Formula & Space group & System & measured & Functional & Remark & Result \\
\hline
FeB & Cmcm & +0.5% uniaxial strain along [010] & unstrained FeB (Pnma): ordered moment 1.1 μB (for Fe, 4 K, magnetisation) & TPSS & - & density of states within about 0.2 eV of the Fermi energy 0.705 states/eV per atom; mean carrier speed at the Fermi energy 3.036 10⁵ m/s; electron spin polarization in an energy window around E$_{F}$ -44.22 %; largest atomic spin magnetic moment 1.512 μ_B \\
ordered Mg$_{0.5}$Cd$_{0.5}$SiAs$_{2}$ & I-4 & - & - & r²SCAN & - & average volume per atom 24 Å³/atom \\
beta-CrPO$_{4}$ & - & (001)-layered antiferromagnetic order & - & WC & doubtful: it includes the strain energy of another functional's geometry & energy referenced to the state obtained from a ferromagnetic (FM) initial guess -28.40 meV per Cr atom \\
Ba$_{2}$NiCu$_{3}$Si$_{2}$ & P3m1 & - & - & GGA-PBEsol & - & lowest zone-center optical phonon frequency (negative if imaginary) 38.71 cm⁻¹ \\
Ta$_{2}$CrMn$_{3}$ & R-3m & FM configuration & - & r²SCAN+SOC & - & total magnetic moment per atom 0.7 μB per atom \\
Mo$_{3}$Se$_{4}$Te$_{2}$ & P3m1 & at p = 3 GPa & - & evGW0@r²SCAN & - & theoretical band gap 1.2 eV \\
AuCu$_{2}$Al & F-43m & - & - & r²SCAN & - & average volume per atom 14 Å³/atom \\
Mg2SiO4 & P-3m1 & -2.4% biaxial strain in the (0001) plane, other dimensions held & unstrained Mg2SiO4 (forsterite): refractive index 1.67 (at 589 nm, single value for birefringent crystal) & HSE06+BSE & - & binding energy of the lowest zero-momentum exciton 0.763 eV; refractive index at 589 nm including excitonic effects 1.716 \\
Al7PSb6 & I-4m2 & +1% uniaxial strain along [100] & - & PET-MAD-S 1.6+D3(BJ) (machine-learned potential) & - & average volume per atom 28 Å³/atom \\
Sc$_{6}$Zn$_{4}$CdSi & Cmmm & - & - & GGA-PBEsol & - & heat of formation -0.4 eV atom⁻¹ \\
ordered SrSe$_{0.4}$S$_{0.4}$Te$_{0.2}$ & Immm & - & - & PET-OMat-S (machine-learned potential) & without LO-TO splitting & highest optical phonon frequency at Γ 222 cm⁻¹ \\
Y$_{9}$Al$_{3}$SO$_{2}$ & P-3m1 & +0.75% uniaxial strain parallel to [0001] & - & r²SCAN & - & mean transverse strain ε$_{trans}$ -0.209 % \\